When Be1 Si3 Ti4 [I4/mcm] is calculated with r²SCAN, the net moment is 0.00 μB/atom.

We ran r²SCAN on Li3YO3 [Pm-3m] and found that its net moment is 0.00 μB/atom.

We ran DD-r²SCANH with spin-orbit coupling on BaSiB2O6 [P21/c] and found that its calculated band gap is 9.12 eV.

When La1 Rh1 Si3 [I4mm] is calculated with r²SCAN, the volume is 18.0 Å³/atom.

We ran HSE06 with spin-orbit coupling on As1 Au2 Cs1 [Imma] and found that its calculated band gap is 1.88 eV.

We ran G0W0 with the Bethe-Salpeter equation (from r²SCAN) on Br4 H2 Sc1 Y1 [Pm] and found that its energy of the lowest direct exciton by G0W0 and the Bethe-Salpeter equation is 4.25 eV and its calculated binding energy of the exciton that the optical gap counts is 0.61 eV.

We ran r²SCAN on C4 In1 Ti5 [R3m] and found that its volume is 12.2 Å³/atom.

We ran r²SCAN on 9R-barium metasilicate and found that its density is 5.98 g/cm³, its energy above competing phases is 256 meV/atom and its cohesive energy is 6.03 eV/atom. When BaSiO3 (orthorhombic, P212121) is measured, the density is 4.399 g/cm³ (298 K).

When LiMnAs [P42/mmc] is calculated with r²SCAN, the largest atomic moment is 4.11 μB and the magnetisation is 0.00 T. Experimentally, LiMnAs (P4/nmm) has an ordered moment of 3.72 μB (for Mn, at 1.6 K, by neutron diffraction, on a powder).

We ran r²SCAN on Cu1 Li2 Mn3 P3 [Imm2] and found that its energy of formation is -0.59 eV/atom.

We ran r²SCANh on Mo1 Na1 O4 Rb1 [Pna21] and found that its net moment is 0.00 μB/atom.

When FePd2 [P-3m1] is calculated with r²SCAN, the density is 10.47 g/cm³, the energy above competing phases is 51 meV/atom, the cohesive energy is 4.40 eV/atom and the states at Fermi level is 0.64 per eV per atom.

When Rb4Mn3F11 [P4/mmm] is calculated with r²SCAN+U (remark: the magnetic order is undecided), the largest atomic moment is 4.11 μB, the magnetisation is 0.16 T, the size of the spin polarisation at Fermi level is 12 % and the lead of parallel spins over the best other order is -9 meV per magnetic atom.

We ran HSE06 on pyrite-type ZnSe2 [Pa-3] and found that its calculated band gap is 1.66 eV.

When MgNi5 [F-43m] is calculated with r²SCAN, the net moment is 0.45 μB/atom.

We ran r²SCAN+U+rVV10 on Cl6 Fe1 Zr1 [P-31c] and found that its density is 2.98 g/cm³ and its energy above competing phases is -5 meV/atom.

We ran r²SCAN+U on Ag3 Fe1 O4 [C2/m] and found that its volume is 12.8 Å³/atom.

We ran GGA-PBE on Ir5 V3 [Cmmm] and found that its shear modulus is 159.5 GPa and its Young's modulus is 405 GPa.

We ran r²SCAN on B3 C1 Sc1 [Cmmm] and found that its density is 3.03 g/cm³, its energy above competing phases is 423 meV/atom, its cohesive energy is 6.19 eV/atom and its states at Fermi level is 0.46 per eV per atom.

When Ba3 Gd1 N3 [P63/m] is calculated with the learned potential PET-OMATPES, at its own relaxed structure and not DFT's, the volume, as a learned potential alone relaxes it is 26.10 Å³ per atom, the formation energy, as a learned potential alone relaxes it is -0.702 eV per atom and the energy above rivals, as a learned potential alone relaxes it is 288 meV per atom.

We ran HSE06 on F2 K2 O2 Sn1 [I4/mmm] and found that its calculated least direct gap is 4.12 eV.

When Cr1 Li1 N3 Sr1 [P21] is calculated with a learned potential, on a structure that the potential relaxed and DFT didn't, the volume by a learned potential, on a structure that it relaxed and DFT didn't is 13.06 Å³ per atom, the formation energy by a learned potential, on a structure that it relaxed and DFT didn't is -0.641 eV per atom and the energy above rivals by a learned potential, on a structure that it relaxed and DFT didn't is 113 meV per atom.

When rock-salt strontium telluride [Fm-3m] is calculated with r²SCAN, the volume is 37.7 Å³/atom.

We ran GGA-PBE on Cs2 In1 Na1 Sb2 [Ibam] and found that its density is 4.40 g/cm³, its energy above competing phases is -79 meV/atom and its cohesive energy is 2.19 eV/atom.

We ran r²SCAN on H6 Mg2 Rh1 [Fm-3m] and found that its density is 3.67 g/cm³, its energy above competing phases is 72 meV/atom, its cohesive energy is 2.81 eV/atom and its states at Fermi level is 0.22 per eV per atom.

When K1 Pt4 Tm1 [F-43m] is calculated with r²SCAN, the energy of formation is -0.73 eV/atom.

We ran GGA-PBE on Ga1 Hf1 Pt1 [P63/mmc] and found that its net moment is 0.00 μB/atom.

When potassium tetrabromoplatinate(II) [P4/mmm] is calculated with r²SCAN, the energy of formation is -1.30 eV/atom. As measured, it has a formation enthalpy of -923.4 kJ/mol.

When CaCo4Be2B2 [P-4] is calculated with r²SCAN, the density is 5.39 g/cm³, the energy above competing phases is 116 meV/atom, the cohesive energy is 4.69 eV/atom and the states at Fermi level is 0.28 per eV per atom.

We ran GGA-PBE on Ba1 Ho2 O5 Zn1 [I4/mcm] and found that its energy of formation is -2.85 eV/atom.

We ran r²SCAN+rVV10 on VOBr2 [Imm2] and found that its calculated band gap is 1.39 eV.

When Be2 Ni1 [Pnma] is calculated with r²SCAN, the energy of formation is -0.35 eV/atom.